Simulation summary

Ti5Ge2Si [Fmmm], neutral Ge-on-Ti antisite defect (GeTi) (14-fold site), 32-atom supercell, elemental reference states by r²SCAN+SOC (remark: doubtful: it includes the strain energy of another functional's geometry) → ΔEf 2.13 eV
hexagonal MgB2, Y-for-Mg substitution (YMg), 1 out of 8 by GGA-PBEsol → N(E) within ~0.4 eV of EF 0.209 states/eV per atom
MgCu2SiSe4 [I-42m], Ge-for-Si substitution (GeSi), 1 out of 4 by RS-DDH → calculated largest gap near EF 1.532 eV, calculated E_gap (HOMO-LUMO) 1.532 eV
Cd2CuP2O8 [P-1] by r²SCAN → cell volume per atom 12.6 Å^3/atom; vs observed: volume = 12.51 Å³/atom (295 K, diffraction)
CdGa2HfO6 [P-3m1], (11-20) surface, 5.1 Å film by r²SCAN → surface energy per unit area 1.04 J/m^2
GeS [P3m1], sheet, number of layers: 2 by HSEsol (remark: doubtful) → IP 6.76 eV; vs observed: GeS (orthorhombic layered, Pnma): ionisation energy = 5.74 eV (XPS)
GaAlSe3 [C2/m], sheet, thickness 1 layer by GAM (remark: doubtful: it includes the strain energy of another functional's geometry) → enthalpy of formation -0.28 eV per atom
Cu4Mg2TiSnS2Te6 [Cm] by r²SCAN → directionally averaged hole effective mass (harmonic mean) 0.377 m_e, enthalpy of mixing ΔH_mix from the Cm end members Cu2MgSnSTe3 and Cu2MgTiSTe3 2.057 meV/atom